Calculated properties

compound  symmetry  case  experiment  theory  remark  result
BrFNa$_2$  Pmmn, #59  biaxial ε$_∥$ = -2.4%, (100) plane  -  GGA-PBE  -  cell length a 3.725 Å; lattice constant b 5.547 Å; length of lattice vector c 7.563 Å; density ρ 3.079 g/cm^3; average nearest-neighbour interatomic distance 2.489 Å; minimum first-shell distance around Na 2.342 Å
FeNi  R$\bar{3}$m, #166  +0.5% [0001] uniaxial strain  -  GGA-PBEsol  -  mean lateral strain ε$_{lat}$ -0.104 %
Mn2FeNi9  P4/mmm  -  -  SevenNet-0 (machine-learned potential)  -  bulk modulus 175 GPa
O$_3$Sc$_2$  Pna2$_1$, #33  -  O3Sc2 (Ia-3): volume = 11.96 Å³/atom (diffraction)  r²SCAN  -  cell volume per atom 12.3 Å3/atom
LuO$_3$Sc  P3m1, #156  biaxial ε$_∥$ = +3.6%, (0001) plane  -  GGA-PBE  doubtful  ΔE vs. the undeformed cell 25.85 meV/atom
Cr$_3$Hf$_2$N$_5$  I4/mmm, #139  -  -  GGA-PBE  not the ground state; doubtful: it includes the strain energy of another functional's geometry  formation energy -0.92 eV atom⁻¹
MoS$_5$Zr  I4mm, #107  -  -  GGA-PBE  -  cell volume per atom 35.4 Å3/atom
ilmenite-type GeMgO$_3$  R$\bar{3}$, #148  -  longitudinal speed of sound = 7.97 km/s (ilmenite structure, polycrystal), transverse speed of sound = 4.21 km/s (ilmenite structure, polycrystal)  GGA-PBE  -  stiffness matrix element C33 275.7 GPa; stiffness matrix element C44 76.01 GPa; Hill-averaged Poisson ratio 0.263; polycrystalline longitudinal sound velocity 7.753 km/s; polycrystalline shear wave velocity 4.397 km/s; Debye characteristic temperature from elastic data 673.5 K